Computed values

MnCo2Ga3 [P4/mmm] by r2SCAN meta-GGA => maximum local moment m_max 3.33 μB, μ_0M_s 0.00 T, absolute value of the spin polarization at E_F 0.00 %, ferromagnetic stabilization energy relative to the lowest competing magnetic order -9 meV per magnetic atom
AuPb [P63/mmc], (20-21) surface by the study of adsorption in HSE06+D4 (starting from r²SCAN's structures) => HSE06-D4 adsorption energy of OH 0.19 eV, E_ads(O) from HSE06+D4 1.32 eV, difference in adsorption energies (O minus OH) at the HSE06-D4 level 1.13 eV
LaRhAs [I4_1md] by r2SCAN meta-GGA => V/N 22.0 Å³/atom [lab value: volume 21.84 Å³/atom (diffraction)]
ScTaO4 [I41md], neutral O vacancy by r2SCAN meta-GGA => change in net magnetic moment per vacancy 0.00 μB
LaIrGe3 [I4mm], (100) surface by r2SCAN meta-GGA => surface energy γ 1.05 J/m²
Hf2Se (dihafnium selenide) [P6_3/mmc], nickel interstitial (Ni_{i}) by r2SCAN meta-GGA => binding energy for single-Ni insertion -1.00 eV, excess volume of the cell with one added Ni atom over the pristine cell 16.6 Å³, ΔM_tot of the cell on adding one Ni atom 0.00 μB
Zr2Al3C4 [P6_3/mmc], dilute S solute by r2SCAN meta-GGA => E_sol(S_C) -0.94 eV, solution energy of S on the C site at saturation 1.34 eV, volume change per S atom substituting for C 11.0 Å³
Sr2Pt4P3 [I-4m2] by r2SCAN meta-GGA => magnetic moment per atom 0.00 Bohr magnetons per atom
Mn2Ti3O8 [C2/m] by HSE06 hybrid DFT => V/N 11.2 Å³/atom
tetragonal SrSnO3 [I4/mcm] by r2SCAN meta-GGA => magnetic moment per atom 0.00 Bohr magnetons per atom
InTaS2 [P-6m2] by DFT (PBEsol) => D_calc 7.38 g cm⁻³, ΔE vs. competing phases -21 meV atom⁻¹, DOS at the Fermi level 0.33 per eV per atom
Sm3GaO6 [Cmc2_1] by r²SCAN+rVV10 => modulus of rigidity (G) 62 GPa, Young's modulus of elasticity 163 GPa
LaTa7O19 (lanthanum heptatantalate) [P-6c2], chlorine interstitial (Cl_{i}) by r²SCAN, against HSE06's band edges => donor depth below E_c 2.89 eV, depth of the defect's deepest level from the nearer band edge 1.79 eV, acceptor ionization energy 1.79 eV
Mg3MnNi8 [R3m] by r2SCAN meta-GGA (remark: the magnetic order is undecided) => maximum local moment m_max 4.04 μB, μ_0M_s 0.57 T, absolute value of the spin polarization at E_F 51 %, ferromagnetic stabilization energy relative to the lowest competing magnetic order 2 meV per magnetic atom
Ge11CN16 [Pm] by r²SCANh => calculated band gap with SOC 3.14 eV, D_calc 5.28 g cm⁻³, ΔE vs. competing phases 126 meV atom⁻¹
Hf3Fe2Si3 [Cmcm] by r2SCAN meta-GGA => average energy of a set of vacancies 2.00 eV
Hf2VFeAl2 [Amm2] by r2SCAN meta-GGA => magnetic moment per atom 0.27 Bohr magnetons per atom
InHf3N2 [P6_3/mmc], dilute C solute by r2SCAN meta-GGA => E_sol(C_N) -2.09 eV, solution energy of C on the N site at saturation 0.11 eV, volume change per C atom substituting for N 2.6 Å³
Mn16O31F [Fmm2] by r²SCAN+U => bulk modulus B 235 GPa
(001)-oriented Ba3Si2As4 surface [C2/c] by r2SCAN meta-GGA => surface energy γ 0.38 J/m²
K16TlBi7Cl40 [Cm] by HSEsol => magnetic moment per atom 0.00 Bohr magnetons per atom
Y2(SeO4)3 [Pbcn] by r2SCAN meta-GGA => STH level depth 2.78 eV, E_ST (hole) 1.076 eV
CuGaTeS [Cc] by HSEsol => calculated minimum direct band gap 1.71 eV, calculated band gap with SOC 1.63 eV, D_calc 5.49 g cm⁻³, ΔE vs. competing phases 38 meV atom⁻¹
normal spinel manganese gallate by HSE06 hybrid DFT => formation energy per atom -1.99 eV atom⁻¹
CaRhTeO6 [P312] by r²SCAN+rVV10 => bulk modulus B 117 GPa
Ca2AgO2Cl2 [I4/mmm] by r²SCAN+rVV10 => D_calc 3.96 g cm⁻³, ΔE vs. competing phases 125 meV atom⁻¹, E_coh 4.39 eV atom⁻¹, DOS at the Fermi level 0.10 per eV per atom
Sr23Ca9O32 [P4/mmm] by r²SCAN0 => formation energy per atom -2.99 eV atom⁻¹
LaPdAg2 [I4/mmm] by r2SCAN meta-GGA => formation energy per atom -0.38 eV atom⁻¹
Nb15OsB16 [Cmm2] by r2SCAN meta-GGA => formation energy per atom -0.79 eV atom⁻¹
Gd2PI2 [P-3m1], orbitals: Gd I P by r²SCAN+rVV10 => depth of the highest occupied state below the vacuum level in an isolated layer 4.11 eV, vacuum level difference across the freestanding monolayer 0.00 eV, calculated E_g(monolayer) − E_g(bulk) 0.00 eV, net sheet magnetisation of a free-standing layer 0 μB per nm², area-normalized exfoliation energy 14.9 meV/Å^2
Ni2SbAsO6 [P-1] by r²SCAN+U+rVV10, Reuss's bound at 300 K => bulk modulus at room temperature (Reuss average, r2SCAN+U) 119.7 GPa
(011)-oriented Ho6CoTe2 surface [Amm2] by r2SCAN meta-GGA => surface energy γ 0.66 J/m²